Calculated properties

According to HSE06, trigonal Pb<sub>5</sub>HgSe<sub>3</sub>Te<sub>3</sub> [P3m1, trigonal] has a volume of 30.7 Å³/atom.
At the r²SCAN level, orthorhombic LiGaSeS [I2<sub>1</sub>2<sub>1</sub>2<sub>1</sub>, orthorhombic] (-0.75% isotropic strain within the (001) plane) shows a volume of 21.4 Å³/atom.
According to HSE06, rhombohedral B<sub>5</sub>PAsSb<sub>3</sub> [R3m, rhombohedral] has a volume of 15.7 Å³/atom.
At the optB86b-vdW level, orthorhombic Be<sub>2</sub>Hg<sub>2</sub>STe<sub>3</sub> [Pmm2, orthorhombic] (-2% isotropic strain within the (001) plane) shows a volume of 25.8 Å³/atom.
At the PET-OMat-S (machine-learned potential) level, La2C2N4IBr [Pm] shows a volume of 18.0 Å³/atom.
At the WC level, cubic Mg<sub>2</sub>Si [Fm-3m, cubic] (under uniaxial strain of -1.2% in the [001] direction) shows a volume of 21.0 Å³/atom. In the lab, unstrained Mg2Si (Fm-3m) shows a volume of 21.34 Å³/atom (diffraction).
At the r²SCAN level, trigonal MgTlO<sub>6</sub>I [P312, trigonal] shows a volume of 12.1 Å³/atom.
According to OFR2, hexagonal SiGe [P-6m2, hexagonal] (+1% isotropic strain within the (0001) plane) has a volume of 21.4 Å³/atom.
According to PET-OMat-S (machine-learned potential), hexagonal ScHf<sub>3</sub>Zr<sub>2</sub> [P-62m, hexagonal] has a volume of 22.8 Å³/atom.
At the HSE06 level, trigonal Li<sub>2</sub>Zn<sub>3</sub> [P-3m1, trigonal] shows a volume of 16.7 Å³/atom.
According to PBEsol, NaLi2Sb [Fm-3m] has a volume of 19.4 Å³/atom.
According to SCAN, trigonal Pd<sub>2</sub>In<sub>3</sub> [P-3m1, trigonal] (-1.6% isotropic strain within the (0001) plane) has a volume of 19.3 Å³/atom.
According to PBEsol, tetragonal AuIn<sub>3</sub>As<sub>2</sub>Te<sub>2</sub> [P-4m2, tetragonal] (P = 2 GPa) has a volume of 29.2 Å³/atom.
At the PBEsol0 level, Na2MgC2O6 [R-3m] shows a volume of 10.4 Å³/atom. When Na2MgC2O6 (R-3) is measured, the volume is 10.54 Å³/atom (diffraction).
At the r2SCAN+D4 level, rhombohedral BaSrTe<sub>2</sub>O<sub>6</sub> [R-3, rhombohedral] shows a volume of 19.2 Å³/atom.
At the r²SCAN level, monoclinic MgZn<sub>3</sub>Si<sub>2</sub>O<sub>8</sub> [Cm, monoclinic] shows a volume of 8.9 Å³/atom.
At the PBEsol level, MgRhF6 [R-3] shows a volume of 12.6 Å³/atom.
According to LAK, trigonal Pb<sub>3</sub>Sn<sub>3</sub>S<sub>4</sub>Se<sub>2</sub> [P3m1, trigonal] (under uniaxial strain of +2% in the [0001] direction) (remark: doubtful: it relaxed to a cell whose proportions differ from the given one's by over 8%) has a volume of 30.2 Å³/atom.
According to PBEsol, tetragonal Ni<sub>6</sub>Ga<sub>4</sub>AlTl [I4/mmm, tetragonal] has a volume of 12.6 Å³/atom.
At the rVV10 level, orthorhombic SiSe<sub>2</sub> [Ibam, orthorhombic] (remark: doubtful: it relaxed to a cell whose proportions differ from the given one's by over 8%) shows a volume of 28.1 Å³/atom. In experiments on it, the volume is 28.28 Å³/atom (diffraction).
According to HSE06, TaFeIr2 [I-4m2] (remark: not the ground state) has a volume of 14.7 Å³/atom.
At the PET-OMAD-S (machine-learned potential) level, tetragonal TiRuIrSn [I-4m2, tetragonal] shows a volume of 15.3 Å³/atom.
At the LDA level, half-Heusler HfRuSb shows a volume of 19.9 Å³/atom.
At the r²SCAN level, K2AcSbTe4 [P2/m] shows a volume of 39.0 Å³/atom.
At the HSE03 level, Hf3TiC4 [Pm-3m] shows a volume of 11.9 Å³/atom.
At the WC level, hexagonal Nb<sub>2</sub>ZnC [P6<sub>3</sub>/mmc, hexagonal] (+2% isotropic strain within the (10-10) plane) shows a volume of 14.6 Å³/atom.
According to r2SCAN+D3(BJ), trigonal Zr<sub>3</sub>SeTe<sub>5</sub> [P3m1, trigonal] has a volume of 30.0 Å³/atom.
According to r²SCAN, cubic Sr<sub>2</sub>RuGaO<sub>6</sub> [Fm-3m, cubic] (remark: not the ground state) has a volume of 11.9 Å³/atom.
At the PBEsol level, W2MoGeC4 [P3m1] (-1% biaxial strain in the (11-20) plane) shows a volume of 12.3 Å³/atom.
At the PET-OMAD-S (machine-learned potential) level, orthorhombic BaIn<sub>2</sub> [Imma, orthorhombic] shows a volume of 31.3 Å³/atom.
According to rMS-RPBEl, La4Sc [R-3m] has a volume of 34.2 Å³/atom.
At the r²SCAN level, Pd5Ge2Si3 [P4/mmm] shows a volume of 15.0 Å³/atom.